- AlGeTe₃ (P3̄1m), at the lattice parameters of AlSiTe₃: rVV10 lowest optical phonon at the zone centre (negative if imaginary) 51.13 cm⁻¹
- Ga₃AlAs₃Sb (R3m): evGW0@r2SCAN calculated smallest direct gap 1.107 eV
- CaMg₂Zn₃ (P4/mmm): MACE-MPA-0 (machine-learned potential) (remark: without LO-TO splitting) highest zone-center phonon 196 cm-1
- YRhAu₂ (P4/mmm): TM calculated band gap 0.00 eV
- Sr₂Pd (I4/mmm): r2SCAN volume 34.7 Å³/atom
- Sn2Se3 (R-3m): r2SCAN (remark: doubtful: it includes the strain energy of another functional's geometry) formation energy -0.40 eV/atom
- Ca₂AgSn (Fm3̄m): HSE06 density of states within about 0.2 eV of the Fermi level 0.358 states/eV per atom, mean Fermi velocity 6.699 10⁵ m/s
- Ga₃AsN₂ (I4̄m2): r2SCAN density 5.935 g/cm³, mean distance to the nearest neighbour 2.068 Å, lattice constant a 3.477 Å, lattice constant c 14.45 Å, mean distance from the N site to its 4 nearest neighbours 2.016 Å
- Ir₂Ag₃ (R3̄m): HSE06 formation energy 0.34 eV/atom
- Mg₂Zn₅S₇ (R3m): r2SCAN lattice constant a 3.858 Å, lattice constant c 66.56 Å, density 3.483 g/cm³, mean distance to the nearest neighbour 2.352 Å
- CrNi3 (Pm-3m), on the lattice of CrIr3: PBEsol density of states within about 0.2 eV of the Fermi level 1.664 states/eV per atom, mean Fermi velocity 1.679 10⁵ m/s, spin polarisation near the Fermi level 83.84 %, largest spin moment on one atom 2.782 μB
- Hf₃Se₄Te₂ (P3̄m1): r2SCAN+rVV10 volume 27.1 Å³/atom
- K₂HfF₄BrCl (Cm): HSE06 calculated band gap 6.74 eV
- Pb₄GeTe₅ (Immm), at the lattice parameters of Pb₄SnTe₅: HSE06 mean distance to the nearest neighbour 3.192 Å, mean distance from the Ge site to its 6 nearest neighbours 3.136 Å
- B₄PAsSb₂ (I4̄2m), +1.5% equibiaxial strain in (001): SevenNet-l3i5 (machine-learned potential) volume 15.4 Å³/atom
- anatase TiO2 (I41/amd): r2SCAN lowest optical phonon at the zone centre (negative if imaginary) 137.6 cm⁻¹, mean lattice thermal conductivity at 300 K 10.24 W/(m K), lattice thermal conductivity along the c axis at 300 K 7.142 W/(m K) [measured: TiO2 (I41/amd): thermal conductivity = 4.3 W/(m K) (film, 345 nm, along c, 295 K, time-domain thermoreflectance); TiO2 (anatase, I41/amd): thermal conductivity = 5.7 W/(m K) (300 nm polycrystalline sputtered film, through-thickness, electrical conductivity below 3 S/m, pulsed light heating thermoreflectance)]